cubic RhTi (Pm-3m), fixed TiCo cell by LDA → theoretical energy gap 0.0 eV [lab value: unstrained RhTi (phase not stated): band gap = 0 eV (a metal, no gap)]
zinc-blende ZnS (F-43m), -1.2% biaxial strain in the (001) plane by r2SCAN → theoretical energy gap 2.5 eV [lab value: unstrained ZnS (zincblende, F-43m): band gap = 3.8 eV (direct)]
hexagonal CuHgS2 (P-6m2) by LDA → theoretical energy gap 0.0 eV
Mg3ZnCd2S3Se3 (Cm), +1.5% uniaxial strain along [010] by r2SCAN → theoretical energy gap 2.2 eV
rhombohedral Se2Te5Zn7 (R3m) by r2SCAN0 → theoretical energy gap 2.4 eV
Sc3InN4 (C2/m) by r2SCAN → theoretical energy gap 1.1 eV
orthorhombic BaLi4MgSi2 (Pmm2), (100) plane strained biaxially by -3.6% by PBEsol+D3 → theoretical energy gap 0.0 eV
Pd2NiGe2Si (P-4m2), -3.6% biaxial strain in the (001) plane by PBEsol → theoretical energy gap 0.0 eV
cubic AuNbO6Sr2 (Fm-3m) by HSEsol → theoretical energy gap 0.0 eV
monoclinic C4PdPtRb4 (C2/m), +4.5% [010]/[100] shear strain by HSE06@PBE → theoretical energy gap 2.2 eV
rhombohedral InS (R3m) by r2SCAN → theoretical energy gap 1.1 eV [lab value: InS (β, orthorhombic, Pnnm): band gap = 2.07 eV (indirect)]
monoclinic GePb5Si2 (Cm), fixed Sn5GeSi2 cell by r2SCAN → theoretical energy gap 0.0 eV
monoclinic BiLiO7V2 (C2), +1.6% [001] uniaxial strain by B3LYP → theoretical energy gap 3.9 eV
nitratine (NNaO3), (0001) plane strained biaxially by +1.5% by HSE06@PBE → theoretical energy gap 5.2 eV
monoclinic HfSi4Ta3 (Pm) by MS2 → theoretical energy gap 0.0 eV
orthorhombic Cl2Sr (Pnnm) by GW (G0W0 from LDA) → theoretical energy gap 8.0 eV [lab value: Cl2Sr (Fm-3m): band gap = 7.5 eV]
WZ InP by HSE06@PBE → theoretical energy gap 1.2 eV [lab value: InP (P63mc): band gap = 1.42 eV (nanostructure, 300 K, photoluminescence)]
hexagonal STeW (P-6m2), +3% [1-100] uniaxial strain by rev-vdW-DF2 → theoretical energy gap 0.0 eV
tetragonal AgAuF4 (I4/mcm), (001) plane strained biaxially by +1% by PBE0@PBE → theoretical energy gap 3.8 eV
HfSnS2Se2 (Pm) by LDA+SOC → theoretical energy gap 0.0 eV
AlBSb2 (P3m1) by PBEsol → theoretical energy gap 0.0 eV
wurtzite CdS (P63mc) by GW (G0W0 from PBEsol) → theoretical energy gap 2.0 eV [lab value: band gap = 2.42 eV (wurtzite, at Γ)]
2H-CSi (P6_3mc) by HSE06 → theoretical energy gap 3.3 eV [lab value: band gap = 3.3 eV (2H)]
monoclinic AlGa3N4 (Cm), Cm ordering, 42% unlike pairs by HSE06@PBE → theoretical energy gap 3.7 eV [lab value: Al0.25Ga0.75N (alloy, amorphous): optical gap = 4.1 eV (film, from transmission cutoff near 300 nm, UV-visible transmission)]
ZrW2HfSi4 (Pm) by PBEsol → theoretical energy gap 0.0 eV
rhombohedral C2MoTa (R-3m), at p = 9 GPa by RPBE → theoretical energy gap 0.0 eV
orthorhombic LuO4Ta (Imm2) by HSE06@PBE → theoretical energy gap 4.8 eV
orthorhombic B4Fe2Mo (Immm), -1% [010] uniaxial strain by r2SCAN → theoretical energy gap 0.0 eV
BaSrPb2O6 (Pmma), Pmma order with 67% unlike pairs by LDA → theoretical energy gap 0.3 eV
cubic Br6K2Se (Fm-3m), biaxially strained by +2.25% in the (001) plane, cell otherwise fixed by HSE06@PBE → theoretical energy gap 2.5 eV
trigonal O4SnZn3 (P3m1), at p = 8 GPa by HSE06+D3(BJ) → theoretical energy gap 0.0 eV
1T-HfS2 (P-3m1), +2.25% shear strain between [1-100] and [0001] by GW (G0W0 from PBE) → theoretical energy gap 1.8 eV [lab value: unstrained HfS2 (P-3m1): band gap = 1.9 eV]